crystal & symmetry & case & method & result & experiment \\
\hline
lithium magnesium nitride & No. 70 & - & r²SCAN+rVV10 & crystal density 2.39 g/cc; E_hull (compound itself excluded from the hull) 60 meV atom⁻¹; cohesive energy (E_coh) 3.50 eV/atom & LiMgN (antifluorite type): density = 2.41 g/cm³ \\
Bi₂ClO₄Y & No. 123 & - & DD-RSH-CAM with spin-orbit coupling & calculated bandgap 2.80 eV & band gap = 2.5 eV (powder, diffuse reflectance) \\
Al₄CuNi₃ & No. 229 & - & PBE & average volume per atom 12.4 A^3/atom & - \\
O₅Ra₂Sc₂ & No. 139 & no spin & r2SCAN & average volume per atom 16.9 A^3/atom & - \\
Ca₂Pt(101) & No. 58 & - & PBE & electron work function 2.91 eV & - \\
Cu₉Se₆Tl₂ & No. 11 & - & r2SCAN & formation energy per atom -0.23 eV/atom & - \\
BReSiW & No. 47 & - & r2SCAN & formation energy per atom -0.30 eV/atom & - \\
HfO2: polar orthorhombic HfO2 with 4 C and 1 N added, and 3 O removed, in charge state +1, structure 403192 & - & - & PBEsol & relative energy (starting structure = 0) -5.93 eV & - \\